{"compound": "Ag8Ge", "space_group": "I4/mmm", "method": "PBEsol", "V/N [Å3/atom]": 16.7}
{"compound": "KBSiS4", "space_group": "#82", "method": "LDA", "V/N [Å3/atom]": 21.2}
{"compound": "RbAuI2", "space_group": "#194", "method": "PBEsol", "V/N [Å3/atom]": 59.5}
{"compound": "Rh4Ni", "space_group": "#87", "system": "at 10 GPa", "method": "SG4", "V/N [Å3/atom]": 12.5}
{"compound": "W5TiN6", "space_group": "#156", "method": "PET-OMat-S (machine-learned potential)", "V/N [Å3/atom]": 11.9}
{"compound": "NiCu2In4", "space_group": "#166", "method": "HSE06", "V/N [Å3/atom]": 19.6}
{"compound": "ordered Ag2TiSe0.5S0.5Te2", "space_group": "#8", "method": "HISS+SOC", "V/N [Å3/atom]": 28.9}
{"compound": "ordered AgAlSe0.5S1.5", "space_group": "#5", "method": "MS2", "V/N [Å3/atom]": 21.8}
{"compound": "Ti2Se3", "space_group": "#167", "method": "HSE06", "V/N [Å3/atom]": 20.9}
{"compound": "HgZn5S3Se3", "space_group": "#156", "method": "LDA", "V/N [Å3/atom]": 21.0}
{"compound": "TiV2MoN4", "space_group": "#156", "method": "HSEsol", "V/N [Å3/atom]": 8.8}
{"compound": "Ta4SiC", "space_group": "#10", "method": "LDA", "V/N [Å3/atom]": 15.4}
{"compound": "ThCdNAs", "space_group": "R-3m", "system": "+1.5% uniaxial strain along [11-20]", "method": "r²SCAN", "V/N [Å3/atom]": 21.1}
{"compound": "CdPb4S2Se3", "space_group": "#44", "method": "r²SCAN", "V/N [Å3/atom]": 35.9}
{"compound": "F (elemental fluorine)", "space_group": "#166", "system": "at 4.5 GPa", "method": "rVV10", "V/N [Å3/atom]": 11.1}
{"compound": "L12 TaCo3", "space_group": "Pm-3m", "system": "-0.75% biaxial strain in the (001) plane", "experimental value": "unstrained TaCo3 (Pm-3m): volume 12.36 Å³/atom (diffraction)", "method": "rev-vdW-DF2", "V/N [Å3/atom]": 11.7}
{"compound": "VTa3", "space_group": "#123", "method": "MS2", "V/N [Å3/atom]": 16.6}
{"compound": "ScRhZn4", "space_group": "#216", "system": "+2.4% axial strain in the [001] direction", "method": "PBEsol", "V/N [Å3/atom]": 14.3}
{"compound": "LaCo2B2", "space_group": "#139", "method": "r2SCAN+SOC", "V/N [Å3/atom]": 13.2}
{"compound": "Cu3AsSe4", "space_group": "#215", "method": "r²SCAN", "V/N [Å3/atom]": 21.4}
{"compound": "Al5P4Sb", "space_group": "I-4", "method": "PET-MAD-S 1.6 (machine-learned potential)", "V/N [Å3/atom]": 22.1}
{"compound": "Zn3SeC3", "space_group": "#187", "method": "SevenNet-l3i5 (machine-learned potential)", "V/N [Å3/atom]": 13.4}
{"compound": "Sn2PbSi", "space_group": "#160", "method": "TM", "remark": "doubtful: the cell isn't fully relaxed", "V/N [Å3/atom]": 31.9}
{"compound": "Ti3IrAgIn3", "space_group": "#174", "method": "PBEsol", "V/N [Å3/atom]": 18.0}